Formula & Symmetry & Case & Functional & Remark & Result & experimental value \\
\hline
cubic boron arsenide & F$\bar{4}$3m, No. 216 & - & HSE06+D3, of the electrons alone, at long wavelengths & - & Δn 0.000; index of refraction (n) 2.970 & refractive index = 3.04 (at 908 nm, Fabry-Perot interference) \\
beryllium silicon nitride (BeSiN$_{2}$) & Pmc2$_{1}$, No. 26 & - & r2SCAN meta-GGA & - & lattice thermal conductivity along the a axis at 300 K from the Boltzmann transport equation with r2SCAN 275.09 W m-1 K-1; lattice thermal conductivity along the b axis at 300 K (BTE, r2SCAN) 141.45 W m-1 K-1; lattice thermal conductivity along the c axis at 300 K (BTE, r2SCAN) 168.35 W m-1 K-1; mean free path above which phonons carry half of the heat at 300 K (Boltzmann transport, r²SCAN) 169.4 nm; average lattice thermal conductivity κ$_{L}$ at 300 K without isotope scattering (Boltzmann transport equation, r2SCAN) 206.21 W m-1 K-1; fractional four-phonon contribution to the inverse lifetime of heat-carrying phonons at 300 K from Boltzmann transport theory at the r2SCAN level 2.2 % & - \\
La$_{2}$SnO$_{5}$ & Pnma, No. 62 & - & r2SCAN meta-GGA & - & shear elastic modulus 52 GPa; Young's modulus (Y) 138 GPa & - \\
dimolybdenum boride (Mo$_{2}$B) & Fddd, No. 70 & (130) surface & r2SCAN meta-GGA & - & surface energy per unit area 3.06 J m-2 & - \\
Mg$_{2}$CrTi$_{2}$O$_{8}$ & P2$_{1}$/c, No. 14 & - & r2SCAN+U & - & volumetric mass density 4.10 g/cm3; energy above the convex hull of competing phases 93 meV per atom & - \\
ScPtZn & Cmcm, No. 63 & - & r2SCAN meta-GGA & - & resistivity ρ at 300 K 14.6 uOhm cm & - \\
Rb$_{2}$CdGeS$_{4}$(100) & Pca2$_{1}$, No. 29 & - & r2SCAN+rVV10 & perhaps lowered by a distortion & surface energy per unit area 0.46 J m-2 & - \\
Sc$_{2}$NiIn & Fm$\bar{3}$m, No. 225 & - & DFT (PBEsol) & - & enthalpy of formation -0.39 eV per atom & - \\